Calculated properties

C7H6ClNO5 (P21)
functional: r²SCAN+rVV10
V/N: 9.8 Å3/atom
experiment: volume = 10.40 Å³/atom (120 K, diffraction)

Ga2Ta3 (P4/mbm)
functional: r2SCAN meta-GGA
unscreened plasma frequency: 3.90 eV
root-mean-square Fermi velocity: 5.74 ×10⁵ m/s
bulk resistivity × electron mean free path: 19.2 ×10⁻¹⁶ Ω m²
ωp,min: 3.24 eV
Drude plasma energy (maximum over directions): 4.96 eV
electrical resistivity times electron mean free path (ρ·λ) for transport along the best axis: 11.8 ×10⁻¹⁶ Ω m²

Au2AgIn (I4/mmm)
functional: r2SCAN meta-GGA
real permittivity ε′ at 633 nm: -16
imaginary part of the relative permittivity at 633 nm: 12

Cs2SbBr6Cl (Fm-3m)
functional: r²SCAN with spin–orbit coupling
spin splitting ΔEVB: 0.00 meV
spin-splitting parameter α of the valence band: 0.00 eV Å
spin splitting of the conduction band: 0.00 meV
SOC-induced spin-splitting parameter α (conduction band): 0.00 eV Å

CrCoTe6 (R-3)
functional: r2SCAN meta-GGA
magnitude of the Cr spin magnetic moment with spin-orbit coupling: 3.18 μB

VInMg2O6 (R3)
functional: r2SCAN meta-GGA
number of electrons in occupied 5s states per In atom: 0.5
occupied In 5s band center relative to the valence band maximum: -4.96 eV
number of electrons in occupied 5p states per In atom: 0.7
occupied In 5p band center relative to the valence band maximum: -3.41 eV
number of electrons in occupied 3d states per V atom: 2.8
occupied V 3d band center relative to the valence band maximum: -3.63 eV

Mo6Fe4Ca3O24 (P-1)
functional: r²SCAN+U
nearest-neighbour bond length d(Mo–O): 1.74 angstrom
nearest-neighbour bond length d(Fe–O): 1.98 angstrom
nearest-neighbour bond length d(Ca–O): 2.25 angstrom

HgZn(AsO4)(OH) (Pnma)
functional: r2SCAN meta-GGA
11 component of the elastic stiffness tensor in Voigt notation: 88.7 GPa
12 component of the elastic stiffness tensor in Voigt notation: 37.5 GPa
13 component of the elastic stiffness tensor in Voigt notation: 52.6 GPa
22 component of the elastic stiffness tensor in Voigt notation: 111 GPa
23 component of the elastic stiffness tensor in Voigt notation: 72.9 GPa
33 component of the elastic stiffness tensor in Voigt notation: 220 GPa

BaSrZnSe3 (Pnma)
functional: r²SCAN+rVV10
nearest-neighbour bond length d(Zn–Se): 2.44 angstrom
nearest-neighbour bond length d(Sr–Se): 3.04 angstrom
nearest-neighbour bond length d(Ba–Se): 3.28 angstrom

K3Au3Sb2 (R-3m)
functional: r²SCAN+rVV10
modulus of rigidity (G): 11.8 GPa
modulus of elasticity: 30.8 GPa
Poisson ratio: 0.30
mass per unit volume: 6.71 g/cm3
bulk modulus −V(∂P/∂V): 25.3 GPa
universal anisotropy factor AU: 1.6

MoO3 (P63/m)
functional: r2SCAN meta-GGA
∂Eg/∂p: -33.7 meV/GPa
computed derivative of the band gap with respect to ln V: 1.07 eV
computed derivative of the smallest direct gap with respect to ln V: 0.82 eV
bulk modulus −V(∂P/∂V): 31.8 GPa

Cd2TlRb2Br7 (I4/mmm)
functional: r²SCAN+rVV10
energy offset between the first and second valence bands: 0.00 eV